* ZnAl2Se4 (I-4): LDA K0 47 GPa; vs lab value: bulk modulus 43.7 GPa (defect chalcopyrite, second-order Birch-Murnaghan fit, high-pressure X-ray diffraction)
* ordered Sc0.5Al0.5N (P4/mmm, tetragonal): PET-OMAD-S (machine-learned potential) K0 207 GPa
* NbIr (P4/mmm): PBEsol K0 284 GPa; vs lab value: bulk modulus 301 GPa (CuAu type)
* Al5PtW2 (P4/mmm, tetragonal): PET-MAD-S 1.6 (machine-learned potential) K0 172 GPa
* Pt (Fm-3m): PBEsol K0 288 GPa; vs lab value: bulk modulus 276.4 GPa (300 K, Vinet fit, shock compression)
* RuTiCN (P4/mmm, tetragonal): PBEsol K0 303 GPa
* ordered Sc0.5In0.5N (P3m1, trigonal), biaxial ε∥ = -2%, (0001) plane: PBEsol K0 154 GPa
* Hg3STe2 (I-4m2): Stillinger-Weber (force field) K0 49 GPa
* rock-salt ScAs (Fm-3m, cubic), under 10 GPa pressure: PET-OMAD-S (machine-learned potential) K0 128 GPa
* ordered Ba0.25Sr0.75F2 (Pm-3m, cubic): PBEsol K0 70 GPa
* Ga2AlSbAs2 (I-4m2): PET-OMat-S (machine-learned potential) K0 56 GPa
* La3Sr (Pm-3m, cubic): LDA K0 26 GPa
* Ru3WTi2 (P4/mmm, tetragonal): PBEsol K0 265 GPa
* Na4IF3 (Pm-3m, cubic): PET-OMAD-S (machine-learned potential) K0 29 GPa
* MoNb (Pm-3m, cubic): PET-OMAD-S (machine-learned potential) K0 201 GPa
* CuRuTa2 (I4/mmm, tetragonal): PET-OMAD-S (machine-learned potential) K0 216 GPa
* C54 TiSi2 (Fddd, orthorhombic), under 8 GPa pressure: PET-OMAD-S (machine-learned potential) K0 174 GPa; vs lab value: TiSi2 (Fddd) at ambient pressure: bulk modulus 148.9 GPa (single crystal, Hill average of Nakamura's measured elastic constants)
* villiaumite (NaF), under 6 GPa pressure: PET-OMAD-S (machine-learned potential) K0 73 GPa; vs lab value: NaF (villiaumite, Fm-3m) at ambient pressure: bulk modulus 46.7 GPa (isothermal, static compression)
* K2Te (Fm-3m, cubic): PET-OMAD-S (machine-learned potential) K0 13 GPa
* MgGeN2 (P3m1): PBEsol K0 138 GPa
* CuAu-ordered In0.5Ga0.5Sb: PBEsol K0 47 GPa
* AlB2P2As (I-4m2, tetragonal): r2SCAN+D4 K0 128 GPa
* rock-salt HfC (Fm-3m): PBEsol K0 255 GPa; vs lab value: bulk modulus 243 GPa (rock salt, single crystal, from measured single-crystal elastic constants)
* zinc-blende GaP (F-43m, cubic): PET-OMAD-S (machine-learned potential) K0 78 GPa; vs lab value: bulk modulus 88.7 GPa